First-principles data

Formula  Symmetry  Case  Method  Remark  Result  experiment
beta′-RuNb  -  -  WC  -  DOS within ~0.2 eV of EF 1.180 states/eV per atom; mean magnitude of the group velocity on the Fermi surface 4.641 10⁵ m/s  -
Cr3Mo4TiN8  No. 156  -4.5% equibiaxial strain in (0001)  r²SCAN  -  lattice constant a 2.681 angstrom; unit-cell parameter c 22.31 angstrom; crystallographic density Dx 8.369 g/cm^3; average nearest-neighbor distance ⟨dNN⟩ 2.058 angstrom; distance from titanium to the closest atom in its first coordination shell 2.100 angstrom; maximum first-shell bond length around titanium 2.112 angstrom  -
AlB2P3  No. 187  -  r²SCAN  doubtful: it includes the strain energy of another functional's geometry  heat of formation 0.03 eV/atom  -
K2TaNbO6  Pmm2  +1.2% shear strain between [001] and [100]  PBE  doubtful: the cells may differ in a second way, such as a distortion that only some of them made, so their differences needn't come from the stated change  calculated band gap 1.99 eV  unstrained KTa0.5Nb0.5O3 (alloy): band gap = 3.6 eV
Ga2TeSe  No. 186  -  LDA  doubtful  conduction-band effective mass 0.08 mₑ  -
GeSi2O6  C2  -  r²SCAN  -  volume per atom 12.9 Å^3/atom  -
MgHg5Se3Te3  P3m1  -  PET-OMat-S (machine-learned potential)  without LO-TO splitting  maximum zone-center phonon frequency (no LO-TO splitting) 230 cm-1  -
TiCaO2Se  No. 25  -  r²SCAN  without LO-TO splitting  maximum zone-center phonon frequency (no LO-TO splitting) 698 cm-1  -
GaInSe2  No. 23  +1% uniaxial deformation along [010], cell otherwise fixed  LDA  -  calculated band gap 0.00 eV  -
Mn3Cd2O5  No. 139  -  MACE-MPA-0 (machine-learned potential)  -  bulk modulus B0 153 GPa  -
Fe2NbZr  No. 38  -  LDA  doubtful: it includes the strain energy of another functional's geometry  heat of formation -0.07 eV/atom  -
Te5Se7  P1  +2% biaxial strain in the (001) plane  PBE+D4  -  calculated band gap 0.00 eV  -
ZnBe3Se4  No. 160  -  PBEsol  -  volume per atom 18.3 Å^3/atom  -
Al3Ga2PSb4  No. 160  -1% equibiaxial strain in (0001)  revTPSS  -  calculated band gap 0.23 eV  -
Rh2Ir  No. 164  (0001)-plane biaxial strain: -2.4%, cell clamped out of plane  PW91  -  DOS within ~0.2 eV of EF 1.131 states/eV per atom  -
Al3O4  No. 227  -  PET-OMat-S (machine-learned potential)  -  lowest zone-centre optic mode frequency (negative when imaginary) -50.43 cm-1  -
GeSiO4  No. 5  -  PBEsol  -  conduction-band effective mass 0.63 mₑ  -
Al4PAs3  No. 160  -  PET-OMAD-S (machine-learned potential)  -  volume per atom 22.3 Å^3/atom  -
CsCl-type RbBr  Pm-3m  +0.75% uniaxial strain along [110]  SevenNet-l3i5+D3(BJ) (machine-learned potential)  -  volume per atom 34.9 Å^3/atom  unstrained RbBr (Fm-3m): volume = 40.65 Å³/atom (diffraction)
TaNbCN  Pm  +2% biaxial strain in the (001) plane  r²SCAN  -  DOS within ~0.2 eV of EF 0.542 states/eV per atom  -
Ga3As2Sb  No. 119  cell parameters taken from Al3As2Sb  PBEsol  -  average nearest-neighbor distance ⟨dNN⟩ 2.511 angstrom; Ga-site bond length averaged over the 4 nearest neighbours 2.530 angstrom  -
CoNiO2  No. 166  cell parameters taken from PtCoO2  PBEsol  -  mean magnitude of the group velocity on the Fermi surface 1.488 10⁵ m/s; largest on-site spin moment 0.671 Bohr magnetons  -
Ru2Ti2AsP  No. 174  -  MACE-MPA-0 (machine-learned potential)  -  volume per atom 14.5 Å^3/atom  -
Co6ZrGe6  No. 191  applied [0001]–[1-100] shear of +2.25%  PBE  -  average nearest-neighbor distance ⟨dNN⟩ 2.440 angstrom; distance from cobalt to the closest atom in its first coordination shell 2.403 angstrom; maximum first-shell bond length around cobalt 2.650 angstrom  -
AsI3  P63  -  r²SCAN+D3(BJ)  -  crystallographic density Dx 4.605 g/cm^3; average nearest-neighbor distance ⟨dNN⟩ 2.593 angstrom; lattice constant a 7.217 angstrom; unit-cell parameter c 7.284 angstrom; As-site bond length averaged over the 3 nearest neighbours 2.593 angstrom  AsI3 (hexagonal, R-3): density = 4.73 g/cm³ (298 K)
Ni8Ge3Si  No. 44  at a pressure of 12 GPa  PBEsol  -  lattice constant a 3.887 angstrom; b 9.772 angstrom; unit-cell parameter c 6.740 angstrom; crystallographic density Dx 9.282 g/cm^3; average nearest-neighbor distance ⟨dNN⟩ 2.300 angstrom; distance from nickel to the closest atom in its first coordination shell 2.216 angstrom  -
ZrCe3O8  No. 12  -  MACE-MPA-0+D3(BJ) (machine-learned potential)  -  heat of formation -3.64 eV/atom  -
NiMnAs2  No. 164  -  MACE-MPA-0 (machine-learned potential)  not the ground state; doubtful: it relaxed to a cell whose proportions differ from the given one's by over 8%  elastic stiffness coefficient c44 76.74 GPa; ν (Hill average) 0.244; longitudinal wave velocity of the polycrystalline aggregate 5.043 km s⁻¹; shear sound speed (polycrystalline) 2.934 km s⁻¹; elastic-constant Debye temperature TD 388.5 K  -
LaSiGeTaO8  No. 119  +0.75% equibiaxial strain in (100)  PBEsol  doubtful  conduction-band effective mass 2.01 mₑ  -
NbHf3O8  No. 115  -  PBE  doubtful: it includes the strain energy of another functional's geometry  heat of formation -3.12 eV/atom  -
Co3Ni3PdZn  P4mm  -0.5% biaxial strain in the (110) plane  PBEsol  -  volume per atom 11.2 Å^3/atom  -
CaSO4  No. 216  -2% uniaxial strain parallel to [111]  RPBE  without LO-TO splitting  maximum zone-center phonon frequency (no LO-TO splitting) 1060 cm-1  unstrained CaSO4 (Cmcm): highest zone-centre phonon = 1160 cm⁻¹ (Raman)